According to PBEsol, the Va_B^0 defect in hexagonal B4HfTi in No. 191 (24 atoms per supercell, pure elements as reference) has a formation energy of 3.7 eV.
At the MACE-MPA-0 (machine-learned potential) level, the Si_As defect in rhombohedral AsB6 in No. 166 (1 in every 4 substituted) shows a substitution energy of 0.1 eV.
According to rev-vdW-DF2, the (001) surface of ZrTi2N3 in Immm (9.3 Å film) has a density of states within about 0.2 eV of the Fermi level of 0.371 states/eV per atom.
According to HSE06@PBE, tetragonal AlO4P(100) in No. 82 (slab thickness = 5.1 Å) has an electron affinity of 2.2 eV.
In experiments on AsFeS (P21/c), a = 5.761, b = 5.684, c = 5.767 Å (single crystal, 298 K, single-crystal X-ray diffraction, on the paper's own axes) and the density is 6.1 g/cm³ (arsenopyrite, specific gravity). At the PBEsol level, monoclinic AsFeS in No. 14 shows a lattice constant a of 5.655 Å, a lattice constant b of 5.587 Å, a lattice constant c of 5.678 Å, a density of 6.509 g/cm³, a mean distance to the nearest neighbour of 2.222 Å and a β of the conventional cell of 112.2 °.
At the PBE level, Sc2Nb2AuAg in Cm shows a shortest distance between two atoms of 2.949 Å.
At the r2SCAN level, the Al_Sn defect in rhombohedral SiSn in No. 166 (Al doping level: 7.14%) shows a density of states within about 0.4 eV of the Fermi level of 0.206 states/eV per atom.
At the SevenNet-0 (machine-learned potential) level, monoclinic BrClH4Li2O2 in No. 11 shows a shear modulus (Hill average) of 12.08 GPa, a Young's modulus (Hill average) of 31.11 GPa, a highest zone-centre vibration of the computed cell of 3409 cm⁻¹, an energy of mixing from LiH2OCl and LiH2OBr in the Cmcm structure of 1.895 meV/atom, a Poisson's ratio (Hill average) of 0.288 and a longitudinal speed of sound in a polycrystal of 4.270 km/s.
At the PBE level, trigonal Al2InP3(11-20) in No. 156 (slab thickness = 6.0 Å) shows a calculated band gap of 0.6 eV.
At the PBEsol level, Y substituting for Ca in CaHF in F-43m (1 in 8) shows a lattice constant a of 5.397 Å, a mean distance from the doped site to its 8 nearest neighbours of 2.302 Å and a change in volume per atom of -0.061 %.
At the SevenNet-0+D3(BJ) (machine-learned potential) level, In2SeS in R3m shows a formation energy of -0.5 eV per atom.
According to LDA, the Ti_i^0 defect in 1T-S2Ti (Ti-rich chemical potentials, 27 atoms per supercell, biaxial ε∥ = +1.5% in (0001)) (remark: doubtful: it includes the strain energy of another functional's geometry) has a formation energy of -3.4 eV.
At the PBE+D3(BJ) level, the (11-20) surface of Ga2CS in R3m (8.8 Å film) shows an electron affinity of 4.4 eV.
In the lab, O2Sn (P42/mnm) shows a volume of 11.97 Å³/atom (diffraction). At the SevenNet-0+D3(BJ) (machine-learned potential) level, trigonal O2Sn in No. 154 shows a volume of 16 Å³ per atom.
According to PBEsol, trigonal MgO6Zn5(10-10) in No. 157 (slab thickness = 14.6 Å) has a calculated smallest direct gap of 1.394 eV.
At the PBEsol level, wurtzite AlSb(11-20) (slab thickness = 10.9 Å) shows a mean distance to the nearest neighbour of 2.651 Å, a distance between the film's outermost nuclei of 9.158 Å and a shortest distance between two atoms of 2.623 Å.
According to PBE+SOC, a (101) slab of NiRu (roughly 8 Å in thickness, a {111} face of the cubic parent, outermost nickel substituted with copper) has a density of states within about 0.2 eV of the Fermi level of 1.317 states/eV per atom.
Experimentally, Br2Pb (Pnma) has a volume of 30.32 Å³/atom (diffraction). At the rVV10 level, hexagonal Br2Pb in No. 186 shows a volume of 36 Å³ per atom.
In the lab, AlIn3P4 (alloy, P63mc) shows a band gap of 2.05 eV (nanostructure, 300 K, cathodoluminescence). According to PBEsol, a neutral Al vacancy in AlIn3P4 in P-43m (32-atom cell) (remark: doubtful: the moment doesn't fit the electron count, so bands are partly filled on this k-mesh) has a calculated widest gap near the Fermi level of 0.833 eV and a calculated gap between filled and empty levels of 0.000 eV.
At the PBEsol level, the Zn_Te^0 defect in tetragonal CdTe2Zn in No. 115 (32 atoms/cell) shows a mean outward shift of the defect site's first shell of neighbours of -0.183 Å and a largest shift of a host atom of 0.795 Å.
As measured, SSr (Fm-3m) has a volume of 27.14 Å³/atom (diffraction). At the PBE+D3(BJ) level, rock-salt SSr in No. 225 shows a volume of 27 Å³ per atom.
According to HSE06, the Sb_S defect (site 1 of 3) in rhombohedral SZn in No. 160 (1 in every 12 substituted) (remark: doubtful) has a net spin moment of the cell of 0.000 μB and a largest spin moment on one atom of 0.000 μB.
At the PET-MAD-S 1.6 (machine-learned potential) level, cubic HgTe(110) in No. 216 (slab thickness = 13.8 Å) shows a surface energy of 0.2 J/m².
Experiment gives B2Cr (P6/mmm) a work function of 3.36 eV (thermionic constant term, thermionic emission). According to LDA, AlB2-type B2Cr(11-20) (slab thickness = 4.4 Å) has a work function of 5.8 eV.